Computed values

RPBE predicts that Bi2NiRu (space group P-3m1, trigonal) has a density of states within about 0.2 eV of the Fermi energy of 0.703 states/eV per atom and a Fermi-surface average of vF of 4.975 10⁵ m/s.

DFT-PBE predicts that hexagonal close-packed nickel has a density of states within about 0.2 eV of the Fermi energy of 1.946 states/eV per atom, a spin polarization near EF of -83.09 % and a maximum local spin moment of 0.690 Bohr magnetons. In the lab, Ni (Fm-3m) shows an ordered moment of 0.6 μB (for Ni, reduced to saturation at 0 K).

DFT (LDA) predicts that CoAl4 (space group I4/m) (+1.6% uniaxial strain along [001]) has a density of states within about 0.2 eV of the Fermi energy of 0.475 states/eV per atom.

r2SCAN+rVV10 gives Ag2CoGeO4 (space group P-3m1, trigonal) ((10-10) plane strained biaxially by +2%) a density of states within about 0.2 eV of the Fermi energy of 0.311 states/eV per atom.

rSCAN gives N5Ti4W (space group Immm, orthorhombic) a density of states within about 0.2 eV of the Fermi energy of 0.428 states/eV per atom.

SCAN predicts that Al5AuW2 (space group P4/mmm, tetragonal) (under 10 GPa pressure) has a density of states within about 0.2 eV of the Fermi energy of 0.156 states/eV per atom.

r2SCAN+rVV10 predicts that AlAsInSb (space group R3m, rhombohedral) (remark: doubtful) has a density of states within about 0.2 eV of the Fermi energy of 0.017 states/eV per atom.

revPBE gives Co3Pt2W5 (space group P4/mmm, tetragonal) a density of states within about 0.2 eV of the Fermi energy of 0.658 states/eV per atom.

DFT (LDA) gives Fe2Pt2PdNi (space group Cm) (+3.6% uniaxial strain along [100]) a density of states within about 0.2 eV of the Fermi energy of 0.954 states/eV per atom, a spin polarization near EF of -44.21 %, a maximum local spin moment of 2.789 Bohr magnetons, an E_strained − E_unstrained of 11.36 meV/atom and a uniaxial tensile stress (negative in compression) of 7.734 GPa.

DFT-PBE gives BiCu6Ga (space group Pmm2, orthorhombic) a density of states within about 0.2 eV of the Fermi energy of 0.302 states/eV per atom.

DFT-PBE gives orthorhombic platinum monosilicide (+3.6% shear deformation between [100] and [001]) a density of states within about 0.2 eV of the Fermi energy of 0.225 states/eV per atom.

DFT-PBE predicts that TiSi (space group Fm-3m) has a density of states within about 0.2 eV of the Fermi energy of 0.294 states/eV per atom and a Fermi-surface average of vF of 3.491 10⁵ m/s.

PBE+D3(BJ) gives BiBrZn2 (space group R3m, rhombohedral) a density of states within about 0.2 eV of the Fermi energy of 0.162 states/eV per atom and a Fermi-surface average of vF of 3.943 10⁵ m/s.

optB86b-vdW gives CHfNZr (space group P2/m, monoclinic) (-1% [001] uniaxial strain) a density of states within about 0.2 eV of the Fermi energy of 0.254 states/eV per atom, an E_strained − E_unstrained of 1.846 meV/atom and a uniaxial tensile stress (negative in compression) of -4.431 GPa.

PBE+D3(BJ) predicts that MoReS3Se (space group P3m1, trigonal) ((0001) plane strained biaxially by +1.5%) has a density of states within about 0.2 eV of the Fermi energy of 0.480 states/eV per atom, an E_strained − E_unstrained of 4.189 meV/atom and a mean in-plane normal stress in the tension-positive convention of 2.601 GPa.

DFT (LDA) predicts that hexagonal diamond elemental tin (space group P6_3/mmc, hexagonal) (remark: doubtful) has a density of states within about 0.2 eV of the Fermi energy of 0.052 states/eV per atom.

DFT-PBEsol predicts that FeMnNi5Pt (space group P4/mmm, tetragonal) has a density of states within about 0.2 eV of the Fermi energy of 0.793 states/eV per atom, a spin polarization near EF of -32.49 % and a maximum local spin moment of 3.270 Bohr magnetons.

DFT-PBE gives CuGeP2 (space group I-42d, tetragonal) a density of states within about 0.2 eV of the Fermi energy of 0.518 states/eV per atom.

WC predicts that CMo2N2Nb (space group P-6m2, hexagonal) has a density of states within about 0.2 eV of the Fermi energy of 0.291 states/eV per atom.

DFT (r2SCAN) predicts that GaGe2SbTe5 (space group P3m1, trigonal) (+2.4% biaxial (0001) strain at constant perpendicular cell length) (remark: doubtful: the k-mesh, or the interpolation on it, may be too coarse) has a density of states within about 0.2 eV of the Fermi energy of 0.200 states/eV per atom.

DFT-PBEsol predicts that AuSn3 (space group I4/mmm) has a density of states within about 0.2 eV of the Fermi energy of 0.464 states/eV per atom.

DFT-PBEsol gives La2CrMnS6 (space group Fm-3m) (on the lattice of La2TiMnS6) a density of states within about 0.2 eV of the Fermi energy of 0.319 states/eV per atom, a spin polarization near EF of 55.71 % and a maximum local spin moment of 3.217 Bohr magnetons.

optB86b-vdW gives RuCoNiSi6 (space group I4mm) (at 3 GPa) a density of states within about 0.2 eV of the Fermi energy of 0.361 states/eV per atom.

DFT (LDA) gives Pb2Ru (space group P4_2/mnm, tetragonal) (remark: doubtful) a density of states within about 0.2 eV of the Fermi energy of 0.376 states/eV per atom.